Computed values

ordered MoS0.75Se1.25 (No. 6)
functional: PBE+D3(BJ)
volume: 18.9 Å³ per atom

Cd5ZnS3Se3 (No. 156), under biaxial strain of +0.5% in the (0001) plane
functional: Stillinger-Weber (force field)
volume: 25.4 Å³ per atom

CsBa2Br5 (No. 140)
functional: PET-OMAD-S (machine-learned potential)
volume: 36.6 Å³ per atom
experimental value: CsBa2Br5 (P21/c): volume 37.36 Å³/atom (diffraction)

ReSSe (R3m)
functional: PBE+D3(BJ)
volume: 18.0 Å³ per atom

ordered In0.5Al0.5Sb (No. 115), under biaxial strain of -1.5% in the (001) plane
functional: r2SCAN
volume: 31.7 Å³ per atom

LiGaS2 (No. 160)
functional: PBEsol+D3
volume: 17.3 Å³ per atom
experimental value: LiGaS2 (Pna21): volume 20.01 Å³/atom (diffraction)

In2S3 (No. 148)
functional: CHGNet 0.3.0 (machine-learned potential)
volume: 23.8 Å³ per atom
experimental value: In2S3 (R-3c): volume 21.83 Å³/atom (diffraction)

Ga3PAs2 (No. 44)
functional: LDA
volume: 21.3 Å³ per atom

Cd2Nb2O7 (No. 227)
functional: PBEsol
volume: 12.7 Å³ per atom
experimental value: volume 12.67 Å³/atom (diffraction)

Sc2PbS4 (Pnma)
functional: PET-OMAD-S (machine-learned potential)
volume: 20.9 Å³ per atom
experimental value: volume 21.40 Å³/atom (diffraction)

InGa3Se3S (P3m1)
functional: PBE+D3(BJ)
volume: 24.7 Å³ per atom

MnP-type NiSi (Pnma), at 6 GPa
functional: PBEsol
volume: 11.4 Å³ per atom
experimental value: NiSi (Pnma) at ambient pressure: volume 12.15 Å³/atom (diffraction)

ordered Ge0.2Si0.8 (No. 160), +3% strain applied along the [0001] axis
functional: SevenNet-0 (machine-learned potential)
volume: 21.3 Å³ per atom

rock-salt VN (Fm-3m)
functional: LDA
volume: 8.3 Å³ per atom
experimental value: volume 8.77 Å³/atom (diffraction)

Ag (No. 166)
functional: PBEsol
volume: 16.7 Å³ per atom
experimental value: Ag (Fm-3m): volume 17.05 Å³/atom (293 K, diffraction)

Ba2ZrSnO6 (No. 123)
functional: rigid-ion Morse (force field)
volume: 14.4 Å³ per atom

TiCoPtAl (No. 47)
functional: PBE
volume: 14.1 Å³ per atom

Se (Pbam)
functional: PBE+D3(BJ)
volume: 22.1 Å³ per atom
experimental value: Se (P21/c): volume 28.47 Å³/atom (173 K, diffraction)

WAl5 (P6322)
functional: PET-MAD-S 1.6 (machine-learned potential)
volume: 15.1 Å³ per atom

Bi3SbTe6 (No. 160), under biaxial strain of +1% in the (0001) plane
functional: GFN1-xTB (tight binding)
volume: 30.4 Å³ per atom

Na2Zn2O3 (P21/c), -2.4% biaxial strain in the (100) plane
functional: r2SCAN
volume: 12.4 Å³ per atom
experimental value: unstrained Na2Zn2O3 (P21/c): volume 12.91 Å³/atom (diffraction)

Fe2Pt3Ni3 (No. 99), under biaxial strain of -0.75% in the (001) plane
functional: MACE-MPA-0 (machine-learned potential)
volume: 13.1 Å³ per atom

FeCoPt (Imm2)
functional: EAM (force field)
volume: 12.1 Å³ per atom

cubic BAs (F-43m)
functional: r2SCAN
volume: 13.7 Å³ per atom
experimental value: volume 13.63 Å³/atom (diffraction)

LiMg6GaO8 (P4/mmm)
functional: PET-OMat-S+D3(BJ) (machine-learned potential)
volume: 9.3 Å³ per atom

simple cubic Bi (No. 221)
functional: PBEsol
volume: 33.5 Å³ per atom
experimental value: Bi (R-3m): volume 34.99 Å³/atom (4 K, diffraction)

In6P5As (No. 21), under biaxial strain of +1% in the (001) plane
functional: PET-OMAD-S (machine-learned potential)
volume: 26.1 Å³ per atom

CrTiNbN3 (No. 156)
functional: PET-OMat-S (machine-learned potential)
volume: 9.8 Å³ per atom

A15 Ta3Ge (No. 223)
functional: PET-OMat-S (machine-learned potential)
volume: 17.4 Å³ per atom

Ge2SiC (No. 156), at 0.5 gigapascals
functional: GFN1-xTB (tight binding)
volume: 17.9 Å³ per atom

HfZr3S2Se6 (Pm), -1.5% uniaxial strain along [010]
functional: PBE+D3(BJ)
volume: 23.5 Å³ per atom

RuTe2 (Pa-3)
functional: PBEsol
volume: 21.6 Å³ per atom
experimental value: volume 21.75 Å³/atom (diffraction)